{"compound": "Ti2Mo", "space_group": "P4/mmm", "method": "PBEsol", "theoretical band gap [eV]": 0.0}
{"compound": "Nb5Pd", "space_group": "Cmmm", "system": "+2% biaxial strain in the (010) plane, other dimensions held", "method": "LDA", "theoretical band gap [eV]": 0.0}
{"compound": "MgSc2GeO6", "space_group": "P-3m1", "system": "-1.6% biaxial strain in the (0001) plane", "method": "LDA", "remark": "doubtful: the gap is so narrow that the bands may be crossed or inverted", "theoretical band gap [eV]": 0.1}
{"compound": "SiO₂", "space_group": "P2₁, #4", "observed": "SiO2 (P3221): optical gap = 8.5 eV (the onset of absorption, not the exciton's peak, at 80 K, by optical absorption, on a single crystal)", "method": "HSE06", "theoretical band gap [eV]": 7.4}
{"compound": "Y2Ge2O7", "space_group": "C2/m", "method": "GW (G0W0@HSE06)", "theoretical band gap [eV]": 6.9}
{"compound": "BaMgB₂O₅", "space_group": "C2, #5", "system": "+1% biaxial strain in the (100) plane", "method": "HSE12s", "theoretical band gap [eV]": 6.4}
{"compound": "Cu₄SeO", "space_group": "P4̄3m, #215", "method": "PBEsol", "theoretical band gap [eV]": 1.1}
{"compound": "zinc-blende MgTe", "observed": "band gap = 3.6 eV", "method": "HSE12", "theoretical band gap [eV]": 3.5}